crystal, symmetry, system, theory, remark, result, lab value
Cr, Pm-3n, "(001) surface, 8.4 Å film", LDA, -, calculated VBM–CBM gap 0.00 eV, "bulk Cr (Im-3m): band gap = 0 eV (a metal, no gap)"
rhombohedral Al4NP3, R3m, -, r2SCAN, -, directional harmonic mean hole mass ⟨1/m_h*⟩⁻¹ 0.407 mₑ; Voigt–Reuss–Hill shear modulus 48.13 GPa; Young's modulus (Voigt–Reuss–Hill average) 124.8 GPa; second-order elastic constant C11 159.2 GPa; second-order elastic constant C12 76.05 GPa, -
Fe5Ni6Ge, Immm, -, SevenNet-l3i5 (machine-learned potential), -, incompressibility 159 GPa, -
monoclinic SnIn3Au10Co2, Cm, -, PBEsol, -, net magnetic moment μ 0.16 μB per atom, -
tetragonal Cu5AgP, P4/mmm, "oxygen-on-phosphorus substitution (O(P)), site fraction 1/4", r2SCAN, -, density of states within about 0.4 eV of the Fermi energy 0.330 states/eV per atom, -
Ga2AlN2P, Imm2, "(100) surface, 5.1 Å film", r2SCAN, -, VBM depth below vacuum 5.56 eV, -
tetragonal Al2Pt2FeMnTi2, P-4m2, "neutral titanium-on-iron antisite (Ti(Fe)), 32-atom supercell", PBEsol, doubtful, density of states within about 0.4 eV of the Fermi energy 0.596 states/eV per atom; spin polarization P close to the Fermi level -4.19 %; total spin magnetic moment of the cell 4.95 Bohr magnetons; highest spin moment of any atom 1.432 Bohr magnetons, -
TiTaWRu, P4mm, "neutral Ti vacancy, 32-atom cell", HSE06, -, density of states within about 0.4 eV of the Fermi energy 0.513 states/eV per atom, -